Simulation summary

compound  symmetry  system  functional  remark  result  lab value
trigonal lanthanum scandium oxide  P3m1, trigonal  -  r2SCAN  -  hole mass (harmonic mean over directions) 2.024 m_e  -
orthorhombic GaBO$_2$S  Ima2, orthorhombic  +1.2% shear strain between [010] and [001]  AM05  doubtful  hole mass (harmonic mean over directions) 3.233 m_e  -
tetragonal Al$_5$P$_4$As  I$\bar{4}$, tetragonal  -  PET-OMat-S+D3(BJ) (machine-learned potential)  -  bulk modulus 85 GPa  -
BaPbTi2O6  I4mm  +2% biaxial strain in the (110) plane  PBE  -  static permittivity 47.0  -
trigonal Mg$_6$S$_2$Se$_3$Te  P3m1, trigonal  -  PET-OMAD-S+D3(BJ) (machine-learned potential)  -  shear modulus (Hill average) 12.44 GPa; Young's modulus (Hill average) 34.44 GPa; elastic constant C11 67.44 GPa; elastic constant C12 44.18 GPa; elastic constant C13 37.25 GPa; elastic constant C33 73.81 GPa  -
monoclinic rubidium fluorosulfite  P2$_1$/m, monoclinic  -  PBEsol  -  lattice constant a 4.727 Å; lattice constant b 5.928 Å; lattice constant c 7.114 Å; density 2.931 g/cm³; mean distance to the nearest neighbour 1.832 Å; β of the conventional cell 106.7 °  a = 7.175, b = 5.859, c = 4.842 Å (on the paper's own axes)
Y2C2N4O  C2/c  +0.5% biaxial strain in the (001) plane  PBE  -  lattice constant a 12.93 Å; lattice constant b 5.945 Å; lattice constant c 5.857 Å; density 4.169 g/cm³; mean distance to the nearest neighbour 1.588 Å; shortest distance from C to its first shell of neighbours 1.232 Å  -
stannite copper zinc tin selenide  -  +0.8% biaxial strain in the (001) plane  PBEsol  -  volume 22.9 Å³ per atom  unstrained Cu2ZnSnSe4 (I-42m): volume = 22.93 Å³/atom (diffraction)